MnRh2SO8 (#10) by r²SCAN -> volume 9.4 Å³ per atom
B-type Y2O3, (010) biaxial strain, ε = +1.5% by r²SCAN -> volume 14.0 Å³ per atom; vs experimental value: unstrained Y2O3 (Ia-3): volume 14.91 Å³/atom (diffraction)
alpha-tetrathiafulvalene (C6H4S4) (P21/c), +0.5% biaxial strain in the (001) plane by PET-OMAD-S+D3(BJ) (machine-learned potential) -> volume 12.4 Å³ per atom; vs experimental value: unstrained C6H4S4 (P21/c): volume 14.38 Å³/atom (290 K, diffraction)
NbVMo4 (P21/m) by PET-OMAD-S (machine-learned potential) -> volume 15.2 Å³ per atom
Pb2Zn2Se3Te (#5) by GGA-PBEsol -> volume 30.4 Å³ per atom
Ta2GaC MAX phase (#194) by GGA-PBEsol -> volume 14.0 Å³ per atom
EuHCl (#129), uniaxial strain ε = +1% along [110] by GGA-PBEsol -> volume 17.4 Å³ per atom
NiV2MoO6 (nickel vanadium molybdenum oxide) (#146) by MACE-MPA-0 (machine-learned potential) (remark: not the ground state; doubtful: it relaxed to a cell whose proportions differ from the given one's by over 8%) -> volume 11.0 Å³ per atom
GaBP2 (#156), (11-20) biaxial strain, ε = -0.8% by LDA -> volume 15.3 Å³ per atom
CaSn2Se3 (calcium tin selenide) (#164) by GGA-PBEsol -> volume 26.4 Å³ per atom
V2B (I4/mcm) by PET-OMAD-S (machine-learned potential) -> volume 10.3 Å³ per atom
Co4Al2Si3Ge (#8), at 10 GPa by PET-OMat-S (machine-learned potential) -> volume 12.1 Å³ per atom